Computed values

Task: estimate the SG4 result for Bi2Se3 (R-3m) (at 2 GPa).
Answer: cell volume per atom 25.2 Å³ per atom
Experiment gives Bi2Se3 (R-3m) at ambient pressure a volume of 28.38 Å³/atom (diffraction).

Task: estimate the PET-OMAD-S (machine-learned potential) result for Ge6SSe4Te (Cm).
Answer: cell volume per atom 22.4 Å³ per atom

Q: What does PBEsol give for CuTaVO6 (P-1, no. 2) (P-1-ordered, unlike-pair fraction 67%) (remark: not the ground state)?
A: The cell volume per atom is 11.5 Å³ per atom.

Q: What does r²SCAN+rVV10 give for CdGeI4 (C2/m, no. 12)?
A: The cell volume per atom is 35.9 Å³ per atom.